Q: What does optB86b-vdW give for a free-standing 2D crystal of BiSbTe3 [R3m] (2L)?
A: The theoretical smallest direct gap is 0.481 eV.

Task: estimate the DFT (PBEsol) result for the (0001) surface of corundum-type In2O3 [R-3c] (7.2 Å thick).
Answer: theoretical smallest direct gap 1.646 eV
When bulk In2O3 (Ia-3) is measured, the band gap is 2.95 eV (ceramic, diffuse reflectance).

Q: What does HSE06@PBE give for ZnCd2Se2Te [P3m1]?
A: The theoretical smallest direct gap is 1.311 eV.

Task: estimate the HSE06 hybrid DFT result for MgGeBr6 [R3].
Answer: theoretical smallest direct gap 2.501 eV

Q: What does HSEsol give for the (11-20) surface of InAl2NP2 [P3m1] (3.7 Å thick)?
A: The theoretical smallest direct gap is 2.957 eV.

Task: estimate the HSE06@PBE result for Ba2LaNbO6 [C2/m].
Answer: theoretical smallest direct gap 5.071 eV

Task: estimate the PBE0@PBE result for beta-Si3N4 [P63/m].
Answer: theoretical smallest direct gap 6.631 eV
In experiments on Si3N4 (γ, spinel, Fd-3m), the band gap is 5.05 eV.

Task: estimate the DFT (PBE) result for Pb2OFCl [Cmme].
Answer: theoretical smallest direct gap 2.699 eV